DFT results

compound	space group	system	method	remark	result	observed
LiCaAgAl	F-43m, cubic	-	PBE	-	DOS within ~0.2 eV of E_F 0.568 states/eV per atom; average electron speed at the Fermi level 4.705 10⁵ m/s; shear modulus (VRH average) 11.13 GPa; Hill-averaged Young's modulus 30.69 GPa; stiffness matrix element C11 54.12 GPa; stiffness matrix element C12 36.20 GPa	-
WSeTe	P6_3mc, hexagonal	+2% strain along [11-20], no Poisson relaxation	HSE06@PBE	-	calculated E_gap 1.04 eV	-
SnO2	P6_3mc, hexagonal	biaxially strained by +4.5% in the (0001) plane, cell otherwise fixed	GW (G0W0@PBE)	-	calculated E_gap 1.72 eV	unstrained SnO2 (tetragonal): band gap = 3.6 eV (bulk value)
half-Heusler LuAuSn	-	uniaxial [001] strain of -0.8%	PET-OMAD-S (machine-learned potential)	-	cell volume per atom 23.6 Å3/atom	unstrained LuAuSn (F-43m): volume = 23.58 Å³/atom (diffraction)
Bi2Te3-type In2Te3	R-3m	-	LDA	-	cell volume per atom 29.1 Å3/atom	In2Te3 (F-43m): volume = 35.18 Å³/atom (diffraction)
PbZnSe2	-	nanosheet, +3% in-plane biaxial strain	PET-OMat-S+D3(BJ) (machine-learned potential)	without LO-TO splitting	top zone-centre optical mode 218 cm^-1	-
Sb2RuFeO6	C2/m, monoclinic	-	PBE	-	density 6.427 g/cm3; average nearest-neighbour interatomic distance 2.005 Å; unit-cell parameter a 5.912 Å; lattice parameter b 5.381 Å; unit cell dimension c 8.063 Å; ∠(a, c) of the conventional cell 90.17 °	-
α-NaS	P-62m	-	PBEsol	-	directional harmonic mean hole mass ⟨1/m_h*⟩⁻¹ 1.040 mₑ	-
La2BiFeO6	R-3	-	LDA	-	net spin moment 0.50 μB per atom	-
orthorhombic NiSi	Pnma, orthorhombic	-	rev-vdW-DF2	-	DOS within ~0.2 eV of E_F 0.257 states/eV per atom	-
CdPb3O4	-	nanosheet, +1.6% in-plane biaxial strain	LDA	-	strain energy per atom 3.081 meV per atom; average in-plane stress (tensile positive) 1.642 N/m	-
beta-Ge3N4	P63/m	+0.5% biaxial strain in the (0001) plane	PBEsol	doubtful	directional harmonic mean hole mass ⟨1/m_h*⟩⁻¹ 4.361 mₑ	-
VSn2S6	P-3m1, trigonal	(0001) biaxial strain, ε = -2%	PBE+D3(BJ)	-	cell volume per atom 20.1 Å3/atom	-
BiS3	R3m, rhombohedral	-	MACE-MPA-0 (machine-learned potential)	-	cell volume per atom 25.9 Å3/atom	-
Ga2AsSb	Pmm2, orthorhombic	-	PBE	-	maximum first-shell bond length around antimony 2.690 Å	-
CoPdNiSi6	Imm2, orthorhombic	uniaxial [010] strain of -1.6%	r2SCAN	-	unit-cell parameter a 3.851 Å; lattice parameter b 5.495 Å; unit cell dimension c 11.57 Å; density 5.325 g/cm3; average nearest-neighbour interatomic distance 2.324 Å; minimum distance from Ni to its nearest neighbors 2.333 Å	-
Ba2BiVO6	P4/mmm, tetragonal	-	CHGNet 0.3.0 (machine-learned potential)	-	lowest zone-centre optic mode frequency (negative when imaginary) -261.2 cm^-1	-
Cd4Se3Te	P3m1, trigonal	-	SevenNet-0+D3(BJ) (machine-learned potential)	-	cell volume per atom 30.1 Å3/atom	-
AgCd2CCl	P4/mmm, tetragonal	sheared by +2.25% between the [100] and [001] axes	r2SCAN	-	strain energy per atom 0.552 meV per atom; τ 0.425 GPa	-
Y2Si3O9	P6_3/mcm, hexagonal	-	MACE-MPA-0 (machine-learned potential)	without LO-TO splitting	top zone-centre optical mode 1036 cm^-1	-
LaLuAl2O6	I-42m, tetragonal	-	PBEsol	-	directional harmonic mean hole mass ⟨1/m_h*⟩⁻¹ 1.039 mₑ	-
Ti3W3C5	Cm, monoclinic	(001) biaxial strain, ε = +1.6%	PBEsol	-	unit-cell parameter a 5.340 Å; lattice parameter b 9.234 Å; unit cell dimension c 5.246 Å; density 10.31 g/cm3; average nearest-neighbour interatomic distance 2.068 Å; minimum distance from C to its nearest neighbors 2.023 Å	-
Y2CoGa8	P4/mmm, tetragonal	uniaxial [001] strain of -2%	PBE	-	cell volume per atom 18.1 Å3/atom	-
NbSnSe2Te2	-	nanosheet, +4.8% in-plane biaxial strain	revPBE	-	DOS within ~0.2 eV of E_F 0.448 states/eV per atom	-